Calculated properties

YGaN2 (P4/mmm) / r2SCAN / Hill-averaged shear modulus GH: 113.9 GPa / VRH-averaged elastic modulus E: 279.4 GPa / second-order elastic constant C11: 336.1 GPa / second-order elastic constant C12: 63.45 GPa / second-order elastic constant C13: 105.0 GPa / second-order elastic constant C33: 311.8 GPa
Mn3Ni9Ga4 (No. 123), biaxially strained by -0.8% in the (001) plane / PBE / V/N: 12.0 Å3/atom
TiGe (No. 225) / MACE-MPA-0 (machine-learned potential) / V/N: 17.0 Å3/atom
Ga4Al2P5As (No. 25), -1% [010] uniaxial strain / PBEsol / electron band mass: 0.37 m₀
ordered Mo0.25W0.75S0.5Se1.5, 2D slab, ε_biax = +2% in plane / PBEsol (remark: doubtful) / harmonic mean of the directional hole effective masses: 0.453 m₀
SiGe (Pmma), +1.2% biaxial strain in the (100) plane / PET-MAD-S 1.6 (machine-learned potential) / V/N: 21.8 Å3/atom
Na2MoO4 (No. 63) / r2SCAN / V/N: 14.9 Å3/atom; vs lab value: Na2MoO4 (Fd-3m): volume 13.50 Å³/atom (298 K, diffraction)
NbRe3S4Se4 (No. 6) / LDA / formation energy: -0.66 eV/atom
TiNbCGe (R3m) / PBEsol / ρ: 6.831 g/cm^3 / avg. NN distance rNN: 2.284 Å / cell parameter a: 3.084 Å / length of lattice vector c: 19.96 Å / mean distance between the germanium site and the 12 closest atoms: 2.939 Å
AgLiO (No. 123) / PBE / formation energy: -0.93 eV/atom
trigonal Te (No. 152), biaxially strained by -0.5% in the (0001) plane / PBE / cell parameter a: 4.492 Å / length of lattice vector c: 5.974 Å / ρ: 6.088 g/cm^3 / avg. NN distance rNN: 2.895 Å / distance from tellurium to the closest atom in its first coordination shell: 2.895 Å / largest Te–ligand distance in the first coordination shell: 2.895 Å; vs lab value: unstrained Te (P3121): a = 4.45, c = 5.91 Å (298 K); unstrained Te (hexagonal (trigonal symmetry), P3121): density 6.24 g/cm³ (298 K)
PbZnSSe (Pmm2) / PBE (remark: doubtful: the gap is so narrow that the bands may be inverted) / electron band mass: 0.33 m₀
MgS (No. 186), biaxially strained by -1.5% in the (0001) plane / PBEsol / theoretical E_gap: 3.36 eV
hcp La (P63/mmc), -0.8% biaxial strain in the (0001) plane / r2SCAN / V/N: 37.5 Å3/atom; vs lab value: unstrained La (Fm-3m): volume 37.30 Å³/atom (diffraction)
L10 NiFe (No. 123), ε_biax = +3% in the (100) plane, all other strains zero / EAM (force field) (remark: without LO-TO splitting) / top zone-centre optical mode: 252 1/cm
HfMoO5 (Pm) / LDA (remark: doubtful) / electron band mass: 0.77 m₀